DFT results

We ran r²SCAN+D3(BJ) on ScBiO2I2 [P4mm] and found that its energy of formation is -2.03 eV per atom. We ran DFT (r2SCAN) on MgZn3SeTe3 [R3m, #160] and found that its calculated smallest direct gap is 1.917 eV. We ran DFT (LDA) on K3VO4 [I-42m, #121] (biaxial ε∥ = +2%, (001) plane) and found that its energy relative to the unstrained cell is 1.573 meV/atom and its mean in-plane stress, positive in tension is 0.630 GPa. We ran hybrid DFT (HSE06) on RbMgZnBO3Br2 [R3, #146] (using the KMgZnBO3Br2 cell parameters) and found that its calculated smallest direct gap is 5.646 eV. We ran hybrid DFT (HSE06) on YPd2Ga [P63/mmc, #194] (at p = 9 GPa) and found that its calculated band gap is 0.00 eV. When LiCu3 [R-3m, #166] is calculated with DFT (LDA), the density of states within about 0.4 eV of the Fermi level is 0.285 states/eV per atom. When Ba2AuO2Cl [R-3m, #166] is calculated with DFT-PBEsol, the volume is 25.2 Å³ per atom. We ran hybrid DFT (HSE06) on Cs2HgSe [Fm-3m, #225] and found that its lattice constant a is 8.713 Å, its density is 5.476 g/cm³ and its mean distance to the nearest neighbour is 3.773 Å. When LiSrRhF6 [P312] is calculated with PET-MAD-S 1.6 (machine-learned potential), the energy of formation is -2.97 eV per atom. We ran TASK on Ca3Se2Te [P-3m1, #164] (at p = 2 GPa) and found that its calculated band gap is 2.63 eV. When Mg2Zn3Al [R-3m, #166] is calculated with PET-OMAD-S (machine-learned potential), the energy of formation is -0.10 eV per atom. When CSi3Ge4 [R3m, #160] is calculated with hybrid DFT (HSE06), the density of states within about 0.2 eV of the Fermi level is 0.030 states/eV per atom. We ran WC on Sr2PdPt [R3m, #160] and found that its volume is 31.6 Å³ per atom. We ran AM05 on InMg [P4/mmm] and found that its lowest optical phonon at the zone centre (negative if imaginary) is 146.8 cm⁻¹. We ran HISS+SOC on Ba2Zn3CdO6 [C2, #5] and found that its calculated smallest direct gap is 3.560 eV. We ran DFT-PBEsol on Rb2TaSBr5 [I4mm] (remark: doubtful) and found that its hole mass (harmonic mean over directions) is 1.210 m_e. When Hg2Zn3SSe4 [R3m] (+1.2% biaxial strain in the (11-20) plane) is calculated with DFT-PBEsol (remark: without LO-TO splitting), the top optical phonon is 301 cm⁻¹. We ran rVV10 on Pb3Zn3Te4Se2 [P1, #1] and found that its hole mass (harmonic mean over directions) is 0.326 m_e, its shear modulus (Hill average) is 10.18 GPa, its Young's modulus (Hill average) is 26.75 GPa, its highest zone-centre vibration of the computed cell is 225.2 cm⁻¹, its energy of mixing from PbZnSe2 and PbZnTe2 in the R3m structure is 4.306 meV/atom and its Poisson's ratio (Hill average) is 0.314. We ran HSE06+D3(BJ) on As2Se3 [C2/m, #12] (ε_[010] = -1%, uniaxial) and found that its lowest optical phonon at the zone centre (negative if imaginary) is 52.95 cm⁻¹. When AlB2-type NbB2 [P6/mmm] (-1.6% biaxial strain in the (10-10) plane) is calculated with DFT (r2SCAN) (remark: without LO-TO splitting), the top optical phonon is 850 cm⁻¹. We ran vdW-DF2 on CsBrCl2 [R-3m, #166] and found that its elastic Debye temperature is 143.5 K. We ran DFT-PBEsol on BeMg4S5 [I-4m2] and found that its static permittivity is 7.3. When NaCuC2 [P4/mmm] (+2% biaxial strain in the (110) plane) is calculated with DFT-PBEsol, the volume is 17.5 Å³ per atom. Experimentally, BaCu4As2 (R-3m) at ambient pressure has a volume of 18.09 Å³/atom (diffraction). When BaCu4As2 [Cmmm] (at 10 GPa) is calculated with PET-OMAD-S (machine-learned potential), the volume is 15.9 Å³ per atom.